Computed values

Crystal	Space group	System	Method	Remark	Computed band gap Eg [eV]	experimental value
SmTiGe	I4/mmm	-	DFT-LDA	-	0.0	-
AgCd2GaS4	I-42m	(100) surface, 11.5 Å film	r2SCAN meta-GGA	-	1.6	AgCd2GaS4 (orthorhombic): optical gap = 2.15 eV (300 K, n-type)
CdHg4Se3Te2 (100) surface	Imm2	4.5 Å film	DFT-LDA	-	1.3	-
TiNbCu	P4/nmm	-	HSE06 hybrid DFT	-	0.0	-
Ta3B2	P4/mbm	(101) surface, 4.3 Å film	DFT (PBEsol)	-	0.0	-
orthorhombic perovskite CaZrO3 (001) surface	-	8.3 Å film	r2SCAN meta-GGA	-	4.2	-
Pb2Sn2SeS3	Cmmm	-	CAM-B3LYP	-	2.4	-
Mn2Ni4Au2N	I4/mmm	-	HSE06 hybrid DFT	not the ground state	0.0	-
Zr6N2O (001) surface	Pnnm	9.7 Å film	DFT-LDA	-	0.0	-
LiAgC2	P-6m2	(11-20) surface, 9.4 Å film	r²SCAN+rVV10	-	1.7	-
GaSe	Cm	-	HISS	-	2.2	GaSe (phase not stated): band gap = 2.0 eV
BaSc2S3	P-3m1	(11-20) surface, 5.7 Å film	vdW-DF3-opt2	-	0.0	-
ordered Si0.5Sn0.5 (001) surface	I213	7.1 Å film, hydrogen-capped	DFT (PBEsol)	doubtful: the gap is so narrow that the bands may be crossed or inverted	0.1	-
Pt2GeBi	Pbcm	-	SG4	-	0.0	-
NiAu2Zn	-	(110)-oriented slab, about 8 Å thick, with Pd for the outermost Au	r2SCAN meta-GGA	-	0.0	-
Ru2Ir3Co2 (100) surface	C2/m	8.7 Å film	r2SCAN meta-GGA	-	0.0	-
Ti3V2C5	C2/m	-	HSEsol	-	0.0	-
ZnIn2S4	R3m	isolated sheet, 1 layer	r²SCAN+D4	doubtful: so small a gap may close between the k-points	0.0	ZnIn2S4 (P63mc): band gap = 2.98 eV (nanostructure, 4 layers, micro-absorption edge)
NiGaSi2O6	R3	-	HSE06 hybrid DFT	-	0.0	-
La5Zn4Al	P4/mmm	-	HSE12	-	0.0	-
CoS2O6F2	P-3	-	HISS	-	6.5	-
CsTaSBr4 (100) surface	C2	11.3 Å film	r2SCAN meta-GGA	-	2.4	-
NbPt2S3Te3	Cm	-	vdW-DF2	-	0.0	-
ordered BaS0.25Se0.75 (11-20) surface	R-3m	11.5 Å film	HISS	-	2.7	-
InGa4P4As (010) surface	Cm	7.9 Å film	HISS+SOC	-	2.1	-
Ba2Pt6GaAs	R-3m	(11-20) surface, 10.0 Å film	HSE06 hybrid DFT	-	0.0	-
SbAsTe3	C2/m	-	HSE06+D3	-	0.4	-
PtCu2 (11-20) surface	P-3m1	8.0 Å film	HSE12s	-	0.0	-
CaFeNiSi2 (100) surface	I-4m2	7.7 Å film	DFT (PBEsol)	-	0.0	-
YRh4Ga2Al	R-3m	-	HSE12s	-	0.0	-
Ta2CN (110) surface	Cmc21	8.2 Å film	HSE03	-	0.0	-
Sc2RuSn	P4/mmm	-	HSE03	-	0.0	-